orthorhombic gadolinium scandate by r²SCAN (remark: without scattering by spins) → κ$_{L}$ along a at 300 K (BTE, r2SCAN) 4.13 W/m·K, lattice thermal conductivity along the b axis at 300 K (BTE, r2SCAN) 3.78 W/m·K, r2SCAN BTE lattice thermal conductivity along c at 300 K 4.42 W/m·K, mean κ$_{lat}$ at 300 K with no phonon–isotope scattering (r2SCAN phonon BTE) 4.14 W/m·K, maximum directional lattice thermal conductivity at 300 K from the Boltzmann transport equation with r2SCAN 4.42 W/m·K; vs expt.: thermal conductivity 3.5 W/(m K) (350 K, 3-omega)
pseudobrookite ferric titanate by r²SCAN+U (remark: without LO-TO splitting) → top zone-centre optical mode 784 cm⁻¹
LaMoO$_{4}$ (P2$_{1}$/c) by r²SCAN+rVV10 → shear elastic modulus 58 GPa, Young's modulus E 154 GPa
Hg$_{3}$Te$_{2}$S (Imm2) by r²SCAN+rVV10 (remark: only rough, in a semimetal) → principal plasma energy ratio ħω_p,mid/ħω_p,max 0.58
Sr$_{3}$AgZn (P2$_{1}$/m) by linear response in r²SCAN → total EPC strength 0.31
AgAlSeS (Cc) by r²SCAN+rVV10 → mass density 4.53 g/cm3, formation energy with respect to competing phases 3 meV/atom, atomization energy per atom 3.98 eV/atom
thallium(I) borohydride (P4$_{2}$/nmc) by r²SCAN0, of the electrons alone, at long wavelengths → linear birefringence 0.003, index of refraction (n) 1.811
ScSb3S6 (R-3), carriers: electrons, level: amset-hse06, length: 25, thickness: 8, oxide: 2, gates: 2, supply: 1.5, off: -16, permittivity: 34.1 by a transistor's simulation (drift-diffusion, with an input set by hand) (remark: with a chosen input; with a gap too narrow to bar tunnelling) → on-state current of the n-type transistor 83 μA/μm, n-FET subthreshold swing 87 mV per decade, DIBL of the nFET 174 mV/V
gadolinium ditelluride (Immm) by r²SCAN → incompressibility 46 GPa
Rb$_{3}$BP$_{2}$ (C2/c) by r²SCAN → mass density 2.79 g/cm3, formation energy with respect to competing phases -132 meV/atom, atomization energy per atom 3.08 eV/atom
L12 Cu3Al (Pm-3m), (110) surface by r²SCAN → work function Φ 4.6 eV
NdCu3Fe4O12 (Im-3) by r²SCAN+U, with PBEsol+U's ε∞ → highest optical phonon frequency for q → 0 including the nonanalytic term 599 cm⁻¹
NdMnO$_{4}$ (I4$_{1}$/amd) by r²SCAN+U → shear elastic modulus 40 GPa, Young's modulus E 110 GPa
lanthanum monogermanide (Cmcm) by r²SCAN → net magnetization 0.0 μB/atom
Cu2PSe3 (Imm2) by r²SCAN, with independent particles → thin-film extinction coefficient (k) at λ = 365 nm 1.75, Re(ñ) of the film at 365 nm 2.99
Lu2AuHg (Fm-3m) by r²SCAN → principal plasma energy ratio ħω_p,mid/ħω_p,max 1, solar-weighted absorptance of a planar surface 41 %, T$_{vis}$ (daylight, 10 nm thick film) 36 %, −ε′/ε″ (633 nm) 0.00, reflectance at 633 nm 46 %, difference in reflectivity between polarization directions at a wavelength of 633 nm 0 points